DFT results

Task: estimate the PBEsol result for rhombohedral ordered HgSe0.4Te0.6 [R3m] (+1% (001) biaxial strain).
Answer: atomic volume 33.5 Å3/atom

Measurements on LaAlO3 (perovskite, R-3c) find a formation enthalpy of -1801.6 kJ/mol (298 K).
Q: What does PBEsol give for LaAlO3 [I4/mcm] (remark: doubtful: it includes the strain energy of another functional's geometry)?
A: The formation energy per atom is -3.41 eV per atom.

Q: What does PBEsol give for tetragonal NaGa2 [I4/mmm]?
A: The volumetric mass density is 4.607 g/cm3, the average nearest-neighbour interatomic distance is 2.899 angstrom, the cell parameter a is 2.943 angstrom, the unit-cell edge length c is 13.52 angstrom and the ⟨d⟩ from the Ga site to its 12 NNs is 2.995 angstrom.

As measured, C (Fd-3m) has a shear modulus of 534 GPa (diamond, natural diamond), a Young's modulus of 1141 GPa (diamond), a C11 of 1076 GPa (diamond, 300 K), a C12 of 125 GPa (diamond, 300 K) and a C44 of 576 GPa (cubic, single crystal).
Task: estimate the rVV10 result for diamond (C).
Answer: isotropic shear modulus μ (Hill approximation) 510.7 GPa, aggregate Young's modulus Y (VRH) 1094 GPa, stiffness matrix element C11 1039 GPa, stiffness matrix element C12 118.0 GPa and stiffness matrix element C44 547.2 GPa

When Ba2In2O5 (Ima2) is measured, the optical gap is 2.94 eV (at an unstated temperature, by diffuse reflectance spectroscopy, on a polycrystal).
Task: estimate the PBE result for orthorhombic Ba2In2O5 (-1.5% [100] uniaxial strain).
Answer: computed energy band gap 1.14 eV

Q: What does PET-MAD-S 1.6 (machine-learned potential) give for trigonal CuAl5 [P-3m1] (same cell size and shape as TiAl5)?
A: The stiffness matrix element C44 is 7.47 GPa, the Hill-averaged Poisson ratio is 0.404, the aggregate compressional wave velocity VP is 5.181 km s⁻¹, the transverse sound velocity vt of the polycrystalline aggregate is 2.084 km s⁻¹ and the Debye temperature from elastic constants is 277.9 K.

Q: What does r2SCAN give for rhombohedral ordered AlP0.75As0.25 [R3m] (+3% [0001]/[11-20] shear strain)?
A: The electron band mass is 0.33 mₑ.

Q: What does PBEsol give for MnFeIn4O8 [F-43m] (+2% biaxial strain in the (001) plane) (remark: not the ground state)?
A: The atomic volume is 13.2 Å3/atom.

Task: estimate the PBE+D3(BJ) result for trigonal In8Te3Se3S2 [P3m1].
Answer: cell parameter a 4.109 angstrom, unit-cell edge length c 33.72 angstrom, volumetric mass density 5.396 g/cm3, average nearest-neighbour interatomic distance 2.704 angstrom, shortest center-to-vertex distance in the S coordination polyhedron 2.592 angstrom and maximum distance from S to its first-shell neighbors 2.594 angstrom

In experiments on Fe (Im-3m), the transverse speed of sound is 3224 m/s (293 K, soft iron). In experiments on Fe (cubic), the longitudinal speed of sound is 5.936 km/s (0 K). In experiments on Fe (α, Im-3m), the Debye temperature is 460 K (calorimetric, specific heat).
Q: What does MEAM (force field) give for cubic Fe [Fm-3m]?
A: The aggregate compressional wave velocity VP is 5.399 km s⁻¹, the transverse sound velocity vt of the polycrystalline aggregate is 2.334 km s⁻¹ and the Debye temperature from elastic constants is 345.0 K.

Task: estimate the AM05 result for Hf6AlSiC4 [P-6m2] (remark: doubtful: it includes the strain energy of another functional's geometry).
Answer: formation energy per atom -0.88 eV per atom

Q: What does PBEsol give for hexagonal Li3N [P6/mmm] (-1.5% (10-10) biaxial strain) (remark: without LO-TO splitting)?
A: The highest-frequency Γ mode without LO–TO splitting is 740 cm-1.